Calculations on monoclinic Au₂As₂SeS (Pc) with HSE06+D3(BJ) yield a calculated smallest direct gap of 1.135 eV. Calculations on Hg3Zn3Se4Te2 (P3m1) (-4.5% uniaxial strain along [0001]) with HSEsol yield a calculated smallest direct gap of 0.509 eV. Calculations on trigonal BAl₂P₂As (P3m1) with WC yield a calculated smallest direct gap of 0.908 eV. With PBEsol, we obtain for trigonal NiPt₂Ti₃Si₃ (P3m1) a calculated smallest direct gap of 1.285 eV. Calculations on monoclinic ZnHgMg₂Te₄ (Cm) with evGW@r²SCAN yield a calculated smallest direct gap of 2.259 eV. Calculations on cubic barium aluminum tantalate (Ba₂AlTaO₆) (Fm3̄m) with mBJ yield a calculated smallest direct gap of 4.805 eV. Calculations on rhombohedral SnGe₃S₄ (R3̄m) (at the lattice parameters of SnGe₃Se₄) with HSE06 yield a calculated smallest direct gap of 0.338 eV. Experimentally, Ge0.75Sn0.25S (Pnma) has a smallest direct gap of 1.43 eV (nanostructure, diffuse reflectance). With HISS, we obtain for orthorhombic SnPbS₂ (Amm2) ((001) plane strained biaxially by -1%) (remark: doubtful: the k-points may have missed a band edge, or a crossing of bands) a calculated smallest direct gap of 1.858 eV.